HSE06 gives Mg₄AsSe₂I in I-4, tetragonal a calculated bandgap energy of 2.69 eV. HSE06 gives the (001) surface of BaSe3 in Cmcm (11.7 Å film) a calculated bandgap energy of 1.51 eV. Measurements on bulk BaSe3 (P-421m) find a band gap of 1.6 eV (powder, optical absorption edge). r2SCAN+SOC gives a nanosheet of In₂TeS in R3m, rhombohedral (1L) a calculated bandgap energy of 1.01 eV. PBEsol gives CaZnGe₂N₄ in I-4, tetragonal a calculated bandgap energy of 1.68 eV. HSE12s gives the (11-20) SrMg₂P₂ surface in P-3m1, trigonal (t_film = 12.8 Å) a calculated bandgap energy of 2.29 eV. TM gives the (11-20) RbNaTlBi surface in R3m, rhombohedral (t_film = 7.9 Å) a calculated bandgap energy of 0.41 eV. r²SCAN predicts that the (1 0 0) BeCd₃S₄ surface in I-42m, tetragonal (t_film = 8.4 Å) has a calculated bandgap energy of 0.97 eV. LDA gives the (0001) alpha-gallia surface in R-3c, rhombohedral (t_film = 4.5 Å) a calculated bandgap energy of 2.37 eV. Experiment gives bulk Ga2O3 (α, corundum, R-3c) a band gap of 5.1 eV. GW (G0W0@r2SCAN) gives the (11-20) InAlBP₃ surface in P3m1, trigonal (t_film = 3.7 Å) a calculated bandgap energy of 3.06 eV. HISS+SOC gives the (1 0 0) LuBiO₃ surface in Pnma, orthorhombic (t_film = 9.1 Å) a calculated bandgap energy of 3.41 eV. r2SCAN+rVV10 gives the (1 1 0) Zr₂Ni₂GaSb surface in I-42d, tetragonal (t_film = 6.3 Å) a calculated bandgap energy of 0.00 eV. HSE06 gives the (0 1 0) Mn₂Fe₃Pd surface in C2/m, monoclinic (t_film = 5.3 Å) a calculated bandgap energy of 0.00 eV. HSE06 predicts that ZrVCuAgGa₄ in Pmm2, orthorhombic has a calculated bandgap energy of 0.00 eV. HSE06 predicts that a (11-20)-oriented slab of Mg₄PtPdGe₂ (thickness ≈ 9 Å, Zn substituted for the outermost Mg) has a calculated bandgap energy of 0.00 eV. HSE06 predicts that the (1 1 0) Fe₃PtPd₂ surface in Pmmm, orthorhombic (t_film = 6.5 Å) has a calculated bandgap energy of 0.00 eV. r2SCAN+rVV10 gives the (11-20) MgTi₃O₆ surface in R-3, rhombohedral (t_film = 7.7 Å) a calculated bandgap energy of 0.25 eV. PBEsol gives CsZnAgS₂ in Cmme, orthorhombic a calculated bandgap energy of 2.16 eV. Experimentally, it has a band gap of 2.12 eV (UV-vis diffuse reflectance). HISS predicts that the (0 1 0) Rb₂CuTaSe₄ surface in Fddd, orthorhombic (t_film = 6.9 Å) has a calculated bandgap energy of 3.08 eV. HSE06 predicts that a (100)-oriented slab of Ru₃CoAl₄ (slab thickness ca. 8 Å, Miller indices {110} referred to the underlying cubic lattice) has a calculated bandgap energy of 0.00 eV. HISS predicts that Li₃Hg₂In₃Se₆S₂ in P1, triclinic has a calculated bandgap energy of 2.27 eV. PBEsol+SOC gives the (0001) surface of Ti3Pd4In2 in P-3m1 (8.5 Å film) a calculated bandgap energy of 0.00 eV. rVV10 gives the (001) surface of Ti2ZnN in Cmcm (8.3 Å film) a calculated bandgap energy of 0.00 eV. HSE06 gives a (11-20)-oriented slab of vanadium aluminium carbide (V₂AlC) (roughly 7 angstroms thick, using the ordered phase's crystallographic axes, outermost aluminum atoms replaced by indium) a calculated bandgap energy of 0.00 eV. HSE06 predicts that Ba₂SrAlO in P4/mmm, tetragonal has a calculated bandgap energy of 0.00 eV. HSE06 gives Cs₂RbFeF₆ in Fm-3m, cubic a calculated bandgap energy of 5.29 eV. LDA predicts that the (10-10) 2H-copper(I) aluminate surface in P6₃/mmc, hexagonal (t_film = 12.3 Å) has a calculated bandgap energy of 1.51 eV. PBEsol gives Fe3RuCo2Ni2 in Fmm2 a calculated bandgap energy of 0.00 eV. HSE06 predicts that the (11-20) Sc₃HfSn₂C₂ surface in P3m1, trigonal (t_film = 5.0 Å) has a calculated bandgap energy of 0.00 eV. r²SCAN gives VMoAs4 in Cm a calculated bandgap energy of 0.00 eV. HSE12 gives the (1 0 0) IrCuZnGa surface in I-4m2, tetragonal (t_film = 3.8 Å) a calculated bandgap energy of 0.00 eV. DD-r2SCANH gives dilithium peroxide (LiO) in P4₂/mnm, tetragonal a calculated bandgap energy of 8.05 eV. When LiO (P63/mmc) is measured, the optical gap is 3.0 eV (powder, 295 K, UV/Vis diffuse reflectance). HSE06 gives Pt6Ge3Si in Amm2 a calculated bandgap energy of 0.00 eV.